Compound, Space group, Case, Functional, Remark, Result, experiment
triclinic Tl2GeSe3, "P-1, no. 2", -, B3PW91, -, calculated band-gap energy 1.9 eV, band gap = 1.7 eV (triclinic)
orthorhombic TiPd3Au2, "Cmmm, no. 65", -, EAM (force field), without LO-TO splitting, highest optical phonon frequency at Γ 230 cm⁻¹, -
tetragonal VNi2Si3, "I-42d, no. 122", -, SevenNet-l3i5 (machine-learned potential), -, B0 188 GPa, -
tetragonal barium cuprate, "P4/nmm, no. 129", -, r2SCAN meta-GGA, doubtful, net spin moment 0.2 Bohr magnetons per atom, -
Sr2CuPd3P4, P-4m2, "+3% biaxial strain in the (001) plane, other dimensions held", r2SCAN meta-GGA, doubtful, mean density of states in a window of roughly ±0.2 eV centred on EF 0.401 states/eV per atom; energy difference ΔE with respect to the unstrained lattice 20.31 meV per atom, -
trigonal In4Al2N5As, "P3m1, no. 156", -, r²SCAN+rVV10, -, mean density of states in a window of roughly ±0.4 eV centred on EF 0.147 states/eV per atom, -
tetragonal V2Pd3Zn, "P4/mmm, no. 123", -, r2SCAN meta-GGA, -, formation energy -0.3 eV per atom, -
rhombohedral TlSiP, "R3m, no. 160", -, optB88-vdW, -, B0 54 GPa, -
CoPt3, Pm-3m, spins tetrahedral, DFT (PBEsol), -, net spin moment 0.0 Bohr magnetons per atom, Co0.25Pt0.75 (Pm-3m): saturation moment per atom = 0.7 μB
ZrRuSi, Pnma, -2.4% uniaxial strain along [001], HSE06 hybrid DFT, -, calculated band-gap energy 0.0 eV, "unstrained ZrRuSi (Fe2P type, P-62m): band gap = 0 eV (a metal, no gap)"
tetragonal UAsSb, "P4/nmm, no. 129", -, PBEsol+D3(BJ), doubtful: it includes the strain energy of another functional's geometry, formation energy -0.4 eV per atom, -
tetragonal NbRu8, "I4/mmm, no. 139", -, r2SCAN meta-GGA, -, ρ_calc 11.81 g/cm3; average nearest-neighbor distance ⟨dNN⟩ 2.645 Å; unit-cell edge length a 8.154 Å; cell parameter along the c axis 3.813 Å; average Nb-site bond length (12 nearest neighbors) 2.755 Å, -
triclinic C10H8N2S, "P-1, no. 2", external pressure of 3 GPa, DFT-LDA, -, calculated band-gap energy 2.6 eV, -
trigonal Co3Pd2Pt3, "P3m1, no. 156", -, DFT (PBEsol), -, ρ_calc 15.02 g/cm3; average nearest-neighbor distance ⟨dNN⟩ 2.599 Å; unit-cell edge length a 2.694 Å; cell parameter along the c axis 17.15 Å; average distance from the Pt site to its first coordination shell 2.679 Å, -
delta-molybdenum mononitride, "P6_3mc, no. 186", external pressure of 10 GPa, r2SCAN meta-GGA, -, volume change -2.685 %, -
orthorhombic HfIrSn, "Pnma, no. 62", -, mBEEF, -, mean density of states in a window of roughly ±0.4 eV centred on EF 0.440 states/eV per atom; energy per atom referenced to the P-62m structure 195.1 meV per atom, -
tetragonal Sr3CaS4, "P4/mmm, no. 123", -, r2SCAN meta-GGA, -, volume per atom 27 Å3/atom, -
orthorhombic Zn8SSe2Te5, "Pmm2, no. 25", -, r2SCAN meta-GGA, -, calculated band-gap energy 1.3 eV, -
trigonal Zr3Sn2S3Se7, "P3m1, no. 156", -, MS0, -, calculated direct band gap 1.240 eV, -
tetragonal V2MoSi2, "P4/mbm, no. 127", -, HSE06 hybrid DFT, -, formation energy -0.5 eV per atom, -
hexagonal Lu2CN2O2, "P6_3/mmc, no. 194", lattice fixed to that of In2CN2O2, DD-r²SCANH, -, calculated direct band gap 6.207 eV, -
trigonal TaNbFe4, "P-3m1, no. 164", -, DFT (PBEsol), doubtful, formation energy -0.2 eV per atom, -
Zr3TaPt4Pd8, I4/mmm, -, HSE06 hybrid DFT, -, calculated band-gap energy 0.0 eV, -
ScSeF, C2/m, -, HSE06+D3(BJ), -, me* 0.82 m₀, -
rhombohedral Ba4Se3, "R-3m, no. 166", -, PET-OMat-S (machine-learned potential), -, volume per atom 42 Å3/atom, -
MoIrCo5Al, Amm2, -1.5% biaxial strain in the (100) plane, AM05, -, calculated band-gap energy 0.0 eV, -
tetragonal Ac2HfN2Se2, "I4/mmm, no. 139", -, mBEEF, -, orientationally averaged effective hole mass (harmonic average) 0.364 m₀; median energy of optical excitations 6.028 eV, -
tetragonal In2GaAl2P5, "I-4m2, no. 119", -, r²SCANh, -, calculated band-gap energy 2.3 eV, -
tetragonal Au9AgIn2, "I4/mmm, no. 139", "I4/mmm ordering, 56% unlike pairs", vdW-DF2, -, mean density of states in a window of roughly ±0.4 eV centred on EF 0.329 states/eV per atom, -
trigonal ScInAlN3, "P3m1, no. 156", [0001] axis strained uniaxially by -2.4%, LAK, -, orientationally averaged effective hole mass (harmonic average) 0.640 m₀, -
tetragonal Mn2AlGa, "P4/mmm, no. 123", -, HISS, doubtful, c44 35.16 GPa; Poisson's ratio (Voigt–Reuss–Hill average) 0.255; longitudinal sound velocity vl (polycrystalline) 4.946 km s⁻¹; polycrystalline transverse sound velocity 2.837 km s⁻¹; elastic Debye temperature θD 370.8 K, -
tetragonal Sr2HfNbS6, "P4/mmm, no. 123", -, r2SCAN meta-GGA, -, ρ_calc 4.532 g/cm3; average nearest-neighbor distance ⟨dNN⟩ 2.641 Å; unit-cell edge length a 4.890 Å; cell parameter along the c axis 9.792 Å; average S-site bond length (2 nearest neighbors) 2.446 Å, -